Calculated properties

Crystal	Symmetry	System	Method	Remark	Result	measured
niobium nitride (NbN)	P6₃mc	-	DFT (LDA)	-	longitudinal speed of sound in a polycrystal 6.743 km/s; transverse speed of sound in a polycrystal 2.597 km/s; elastic Debye temperature 375.6 K	NbN (hexagonal epsilon-NbN, P63/mmc): longitudinal speed of sound 8.77 km/s (ceramic, 300 K, ultrasonic interferometry), transverse speed of sound 4.91 km/s (ceramic, 300 K, ultrasonic interferometry), Debye temperature 738 K (ceramic, 300 K, from elastic constants, ultrasonic interferometry)
RuCoGa2	P4/mmm	at 6 GPa	DFT (r2SCAN)	-	density of states within about 0.2 eV of the Fermi level 0.474 states/eV per atom; mean Fermi velocity 4.337 10⁵ m/s	-
HfVO4	P21/c	-	DFT (PBEsol)	-	volume 11.0 Å³/atom	-
Ce₂SnS₅ (cerium tin sulfide)	Pbam	-	DFT (LDA)	doubtful	density of states within about 0.4 eV of the Fermi level 1.202 states/eV per atom; spin polarisation near the Fermi level 63.05 %	-